We ran MACE-MPA-0 (machine-learned potential) on NbRu₂Al in #123 and found that its shear modulus (Hill average) is 117.9 GPa, its Young's modulus (Hill average) is 307.6 GPa, its elastic constant C11 is 428.4 GPa, its elastic constant C12 is 173.6 GPa, its elastic constant C13 is 179.3 GPa and its elastic constant C33 is 438.0 GPa.
When VCo₄Ga₃ in #123 is calculated with PET-OMat-S (machine-learned potential), the lowest optical phonon at the zone centre (negative if imaginary) is 92.70 cm⁻¹.
We ran optPBE-vdW on AlHfTi₂N₄ in #10 and found that its density of states within about 0.2 eV of the Fermi level is 0.394 states/eV per atom.
We ran LDA+U on vanadium(III) fluoride in #221 and found that its density of states within about 0.2 eV of the Fermi level is 0.724 states/eV per atom, its mean Fermi velocity is 1.972 10⁵ m/s, its spin polarisation near the Fermi level is 100 % and its largest spin moment on one atom is 1.893 μB.
When ScTiCu in Cmmm is calculated with PBEsol, the bulk modulus is 100 GPa.
Experiment gives HfO2 (P21/c) a Debye temperature of 484 K (polycrystal, from elastic constants, from sonic-resonance elastic moduli). Experiment gives HfO2 (phase not stated) a Poisson's ratio of 0.2. We ran PBEsol on cubic HfO2 in Fm-3m and found that its Poisson's ratio (Hill average) is 0.307, its longitudinal speed of sound in a polycrystal is 6.261 km/s, its transverse speed of sound in a polycrystal is 3.304 km/s and its elastic Debye temperature is 501.6 K.
We ran r2SCAN on Ag₂CuIn in #156 and found that its lattice constant a is 2.981 Å, its lattice constant c is 9.077 Å, its density is 9.369 g/cm³, its mean distance to the nearest neighbour is 2.764 Å, its shortest distance from In to its first shell of neighbours is 2.778 Å and its longest distance from In to its first shell of neighbours is 3.031 Å.
We ran PBEsol on TaRhCoPt in #47 (-1% uniaxial strain along [001]) and found that its lattice constant a is 3.750 Å, its lattice constant b is 3.834 Å, its lattice constant c is 3.825 Å, its density is 16.24 g/cm³, its mean distance to the nearest neighbour is 2.678 Å and its shortest distance from Ta to its first shell of neighbours is 2.678 Å.
In the lab, Sr2RuO4 (I4/mmm) at ambient pressure shows a volume of 13.56 Å³/atom (diffraction). We ran r2SCAN on layered perovskite Sr2RuO4 in I4/mmm (at 15 GPa) and found that its volume is 12.5 Å³/atom.
We ran rev-vdW-DF2 on As4Se2S3 in C2/c (-1.2% uniaxial strain along [100]) and found that its mean electron mass is 0.54 m_e.
When LiMnBi in #129 is calculated with MACE-MPA-0 (machine-learned potential) (remark: not the ground state), the bulk modulus is 25 GPa.
When AlSn₂TaO₆ in #225 (on the lattice of ScSn2TaO6) is calculated with PBEsol, the computed smallest direct gap is 1.889 eV.